DFT results

Crystal & Symmetry & System & Method & Result & experiment \\
\hline
Zr₂AlN & R3̄m & - & HSE & lowest optical phonon at the zone centre (negative if imaginary) 140.6 cm⁻¹ & - \\
Pb₃CdTe₄ & C2/m & - & GFN1-xTB (tight binding) & lowest optical phonon at the zone centre (negative if imaginary) 60.88 cm⁻¹ & - \\
Ba₂IrO₄ & I4/mmm & -1.5% uniaxial strain along [110] & MACE-MPA-0 (machine-learned potential) & lowest optical phonon at the zone centre (negative if imaginary) 78.35 cm⁻¹ & - \\
Y₄OS₃ & Cmmm & - & GGA-PBEsol & lowest optical phonon at the zone centre (negative if imaginary) 102.6 cm⁻¹; electron-phonon coupling constant λ 0.592; electrons' mean free path at 300 K 3.978 nm & - \\
Ti₃Mo₂Pt & P4/mmm & at 6 GPa & HISS & lowest optical phonon at the zone centre (negative if imaginary) 49.44 cm⁻¹ & - \\
SrCaBr4 & Cmmm & on the lattice of SrCaCl4 & r²SCAN & lowest optical phonon at the zone centre (negative if imaginary) -49.27 cm⁻¹; mean electronic relative permittivity 3.120; long-wavelength refractive index (mean over directions) 1.766 & - \\
Na₂HgSiSSe₃ & Cm & - & GGA-PBEsol & lowest optical phonon at the zone centre (negative if imaginary) 46.62 cm⁻¹ & - \\
Ca2ZnC3N6 & C2/m & at 16 GPa & HSE & lowest optical phonon at the zone centre (negative if imaginary) 54.07 cm⁻¹ & - \\
BN & P6̄m2 & - & r²SCAN+rVV10 & lowest optical phonon at the zone centre (negative if imaginary) 54.70 cm⁻¹ & - \\
NbZrW & Imma & - & HSE & lowest optical phonon at the zone centre (negative if imaginary) 57.01 cm⁻¹ & - \\
CaSc₂Se₄ & I422 & - & GGA-PBEsol & lowest optical phonon at the zone centre (negative if imaginary) 33.48 cm⁻¹ & - \\
YClBr2 & C2/m & +2.25% biaxial strain in the (001) plane, other dimensions held & DFT-LDA & lowest optical phonon at the zone centre (negative if imaginary) 36.01 cm⁻¹ & - \\
scheelite-type BaWO4 & I41/a & +1% biaxial strain in the (001) plane & r²SCAN & lowest optical phonon at the zone centre (negative if imaginary) 64.33 cm⁻¹; mean electronic relative permittivity 3.251; long-wavelength refractive index (mean over directions) 1.803; birefringence (extraordinary less ordinary index) -0.001 & unstrained BaWO4 (tetragonal, I41/a): refractive index = 1.84 (at 1064 nm) \\
CdZnTe₂ & Pmm2 & - & Stillinger-Weber (force field) & lowest optical phonon at the zone centre (negative if imaginary) 31.86 cm⁻¹ & - \\
Pt₄Sb & I4/m & - & PET-MAD-S 1.6 (machine-learned potential) & lowest optical phonon at the zone centre (negative if imaginary) 76.21 cm⁻¹ & - \\
RhAg4 & I4/m & - & HSE & lowest optical phonon at the zone centre (negative if imaginary) 103.8 cm⁻¹ & - \\
In₂GaAl₂Sb₅ & Imm2 & - & r²SCAN & lowest optical phonon at the zone centre (negative if imaginary) 41.38 cm⁻¹ & - \\
YGa₂Si₂ & P3̄m1 & - & GGA-PBEsol & lowest optical phonon at the zone centre (negative if imaginary) 97.37 cm⁻¹; resistivity from phonons at 300 K (in the basal plane) 12.68 μΩ cm; resistivity from phonons at 300 K (along c) 29.38 μΩ cm; electron-phonon coupling constant λ 0.295; electrons' mean free path at 300 K 13.34 nm & - \\
Li₃In & Fm3̄m & at 3 GPa & PET-OMAD-S (machine-learned potential) & lowest optical phonon at the zone centre (negative if imaginary) 232.2 cm⁻¹ & - \\
Ag₂SnGeBr₆ & R3 & -4.5% uniaxial strain along [0001], other dimensions held & PET-MAD-S 1.6+D3(BJ) (machine-learned potential) & lowest optical phonon at the zone centre (negative if imaginary) 17.13 cm⁻¹ & - \\
Sc₄HfTiIn₆ & I4/mmm & +2.25% biaxial strain in the (001) plane & PET-OMat-S (machine-learned potential) & lowest optical phonon at the zone centre (negative if imaginary) 62.58 cm⁻¹ & - \\
Sn₇C & Pm & +5.4% shear strain between [001] and [010] & SevenNet-l3i5 (machine-learned potential) & lowest optical phonon at the zone centre (negative if imaginary) 29.58 cm⁻¹ & - \\
Ta7Mo & Cmmm & - & EAM (force field) & lowest optical phonon at the zone centre (negative if imaginary) 84.01 cm⁻¹ & - \\
Pd₃Hg & I4/mmm & on the lattice of Pd3In & PET-OMAD-S (machine-learned potential) & lowest optical phonon at the zone centre (negative if imaginary) 118.2 cm⁻¹ & - \\
NaLaS₂ & R3̄m & - & r²SCAN & lowest optical phonon at the zone centre (negative if imaginary) 110.6 cm⁻¹ & - \\
Al₄P₃As & Amm2 & - & PET-OMat-S (machine-learned potential) & lowest optical phonon at the zone centre (negative if imaginary) 82.93 cm⁻¹; mean lattice thermal conductivity at 300 K 48.59 W/(m K); mean lattice thermal conductivity at 300 K with a single isotope of each element 48.59 W/(m K) & - \\
BaMgB₂O₅ & C2 & - & SevenNet-0+D3(BJ) (machine-learned potential) & lowest optical phonon at the zone centre (negative if imaginary) 106.1 cm⁻¹ & - \\
Pb₇Sn₃ & C2/m & - & GGA-PBEsol & lowest optical phonon at the zone centre (negative if imaginary) 23.95 cm⁻¹ & - \\
YScSe₂ & R3m & - & HSE & lowest optical phonon at the zone centre (negative if imaginary) 145.1 cm⁻¹ & - \\
zircon-type LuPO4 & I41/amd & +3% uniaxial strain along [001] & r²SCAN & lowest optical phonon at the zone centre (negative if imaginary) 125.9 cm⁻¹; mean lattice thermal conductivity at 300 K 11.71 W/(m K); lattice thermal conductivity across the c axis at 300 K 11.34 W/(m K); lattice thermal conductivity along the c axis at 300 K 12.46 W/(m K); mean lattice thermal conductivity at 300 K with a single isotope of each element 11.73 W/(m K) & unstrained LuPO4 (I41/amd): thermal conductivity = 11.97 W/(m K) (polycrystal, 98% dense, 293 K, from thermal diffusivity and specific heat) \\
La₄Se₃OAt₄ & Cm & - & PET-MAD-S 1.6+D3(BJ) (machine-learned potential) & lowest optical phonon at the zone centre (negative if imaginary) -86.06 cm⁻¹ & - \\
InGaS₂ & R3m & +1% uniaxial strain along [0001] & r²SCAN+D3(BJ) & lowest optical phonon at the zone centre (negative if imaginary) 19.66 cm⁻¹ & - \\